DFT results

compound  space group  measured  theory  computed band gap [eV]
ordered W0.625Mo0.375  P4/mmm  -  r²SCAN  0.00
B20 RuGe  P213  band gap 0.15 eV (B20 cubic, ceramic, electrical resistivity)  evGW0  0.32
In2 Se1 Si1  I-42d  -  r²SCANh  1.20
alpha-Hf2O(PO4)2  -  -  HSE  6.78
Zn2SnSiN4  Pc  -  r²SCAN  1.97
Al1 Mo1 O3  P21/m  -  HSE  2.79
Sb4 Sc5 Te1  C2/m  -  r²SCAN+rVV10  0.00
Cu2 Rb2 Sn1 Te4  Fmm2  -  HSE  0.96
Cs1 N2 Nb1  Fd-3m  -  r²SCAN  1.99
Ag1 Hf1 Rb1 Te3  P21/m  -  HSE  0.85
CaSc2O4  Pmmn  -  HSE  5.34
O1 Se3 Zn4  P-43m  -  HSE  1.38
Ag11 Sr3  Immm  -  GGA-PBEsol  0.00
Ga2 Ge1 N4 Zn1  Pmn21  Ga2 Ge1 N4 Zn1 (alloy, P63mc): band gap 3.02 eV  G0W0 with spin-orbit coupling  3.48
Ba1 O2 Zn1  P3121  -  r²SCAN+rVV10  2.81
Ba1 Cu1 S3 Y1  Cmcm  -  an optimally tuned hybrid with spin-orbit coupling  2.63
ordered Mg0.5Cd0.5Te0.5Se0.5  R3m  -  HSE  1.83
KAlTiO4  P31c  -  r²SCAN  4.99
Ac1 O3 Tl1  P21/m  -  G0W0 with spin-orbit coupling  2.78
In1 Se3 Si1  P-31m  -  HSE  1.64
As1 La1 O3  P21/m  -  evGW0  5.28
1T-TiS2  -  band gap 0.3 eV (give or take 0.1, an indirect gap, at an unstated temperature, by angle-resolved photoemission, on a nearly stoichiometric sample)  rev-vdW-DF2  0.00
K4Nb15O24  C2/m  -  r²SCAN  0.00
RhSbTe  P213  -  HSE  0.75